DFT results

| compound | symmetry | case | method | result | measured |
|---|---|---|---|---|---|
| LaYAl2O6 | R32 | neutral Al vacancy, 40-atom cell | PBE | total magnetization of the cell 2.999 Bohr magnetons; largest local magnetic moment (spin contribution) 0.363 Bohr magnetons | - |
| rhombohedral ordered Mg0.5Zn0.5O(11-20) | R3m, No. 160 | slab thickness = 6.5 Å | HSE03 | theoretical energy gap 3.27 eV | Mg0.5Zn0.5O (alloy, P63mc): band gap 4.5 eV (film) |